Calculated properties

| Formula | Space group | Method | Remark | Magnetic moment per atom [μB/atom] | experiment |
|---|---|---|---|---|---|
| CsLu5Se8 | C2/m | r2SCAN+rVV10 | - | 0.00 | - |
| Tl2Mg(CO3)2 | R-3m | r2SCAN+rVV10 | - | 0.00 | - |
| Ho3Pt3PbGe2 | P-62m | DFT-PBE | 4f moments left out | 0.00 | - |
| orthorhombic Ag4SeS | Amm2, orthorhombic | DFT-r2SCAN | - | 0.00 | - |
| cubic Mn3Fe5Co8 | Pm-3m, cubic | DFT-r2SCAN | - | 2.32 | - |
| cubic chromium sulfide bromide (CrSBr) | F-43m, cubic | r2SCAN+rVV10 | - | 1.00 | CrSBr (orthorhombic layered van der Waals, Pmmn): saturation moment per atom 0.9167 μB (single crystal, in a saturating field, magnetization) |
| orthorhombic LiPbBr3 | Pnma, orthorhombic | r2SCAN+rVV10 | - | 0.00 | - |
| orthorhombic beryllium fluoride (BeF2) | Amm2, orthorhombic | DFT-PBE | - | 0.00 | - |